Task: estimate the r²SCAN result for Si4C3Ge (space group Amm2).
Answer: unit cell dimension a 3.206 Å, lattice parameter b 6.659 Å and unit cell dimension c 9.447 Å

Task: estimate the GGA-PBE result for the (10-10) TiTaN2 surface (space group P-3m1) (5.1 Å slab).
Answer: calculated energy gap 0.0 eV

Q: What does PW91+SOC give for the (001) B1 lanthanum monoarsenide surface (9.3 Å slab)?
A: The electron affinity (EA) is 3.6 eV.

Q: What does HSE06@PBE give for the (11-20) MgZnTe2 surface (space group R3m) (6.6 Å slab)?
A: The electron affinity (EA) is 3.3 eV.

Q: What does PW91 give for spinel Cr2MnO4 (remark: not the ground state)?
A: The total magnetic moment per atom is 1.6 Bohr magnetons per atom.
Measurements on it find a net moment of 0.157 μB/atom (roughly, in a non-collinear spiral order, at 5 K, from magnetisation curves, on a powder).

Task: estimate the GGA-PBE result for the (11-20) In3PAsSb surface (space group P3m1) (8.7 Å slab) (remark: doubtful: it includes the strain energy of another functional's geometry).
Answer: surface formation energy 0.4 J m⁻²

Task: estimate the GGA-PBE result for the (11-20) NaHFCl surface (space group R3m) (8.1 Å slab).
Answer: E_vac − E_VBM 7.2 eV

Q: What does HSE06@PBE give for magnesium metagermanate (space group C2/m)?
A: The calculated smallest valence-to-conduction band gap at the same k-point is 3.977 eV.
When MgGeO3 (Pbca) is measured, the optical gap is 5.68 eV (polycrystal, 295 K, diffuse reflectance).

Task: estimate the GGA-PBE result for the (010) surface of WMn (space group Cmm2) (4.2 Å film).
Answer: total magnetic moment per atom 0.8 Bohr magnetons per atom

Task: estimate the PET-MAD-S 1.6 (machine-learned potential) result for zinc-blende SiGe.
Answer: highest phonon frequency at q = 0 for the cell used in the calculation 411.2 cm-1 and ΔE_mix vs. Fd-3m Si and Fd-3m Ge 9.045 meV/atom

Task: estimate the GGA-PBE result for MnIrB4 (space group Pmm2).
Answer: average DOS within approximately ±0.2 eV of the Fermi level 0.313 states/eV per atom, G_H 151.0 GPa, VRH-averaged elastic modulus E 385.3 GPa, Poisson's ratio from the Hill-averaged bulk and shear moduli 0.275, aggregate compressional wave velocity V_P 7.234 km s⁻¹ and polycrystalline transverse sound velocity 4.028 km s⁻¹

Q: What does GGA-PBEsol give for the (10-10) Al2Cu surface (space group P-3m1) (14.7 Å slab)?
A: The workfunction is 4.3 eV.

Task: estimate the r²SCAN result for P-site Sb in LaRu2P2 (space group I4/mmm) (1-in-10 replacement).
Answer: substitution energy E_sub 1.6 eV

Q: What does GGA-PBEsol give for AuCrS2 (space group R-3m)?
A: The maximum atom-resolved spin moment is 2.560 μB.

Q: What does PET-OMat-S+D3(BJ) (machine-learned potential) give for a sheet of InGaSe2 (space group Pm) (1 layer)?
A: The cleavage energy is 0.3 J m⁻².

Task: estimate the LDA result for stannic oxide (space group P6_3/mmc).
Answer: atomic volume 27 Å^3/atom
Measurements on SnO2 (P42/mnm) find a volume of 11.91 Å³/atom (diffraction).